Computed values

When NbMoN (P3m1) is calculated with PET-OMat-S (machine-learned potential) (remark: without LO-TO splitting), the highest-frequency Γ mode without LO–TO splitting is 486 cm^-1.
We ran r²SCAN+rVV10 on L12 HfIr3 and found that its average volume per atom is 15.2 Å3/atom. Experiment gives it a volume of 15.23 Å³/atom (diffraction).